[r²SCAN+rVV10] PdPtTe4 (space group P2/m, No. 10): formation energy = -0.39 eV/atom
[r2SCAN meta-GGA] proustite silver thioarsenite: formation energy = -0.17 eV/atom; vs observed: formation enthalpy -111 kJ/mol (by high-temperature calorimetry)
[r2SCAN meta-GGA] Cs8Hf4AsF21 (space group C2/m, No. 12): formation energy = -3.46 eV/atom
[r2SCAN meta-GGA] DyAl2Si2 (space group P-3m1, No. 164): formation energy = -0.42 eV/atom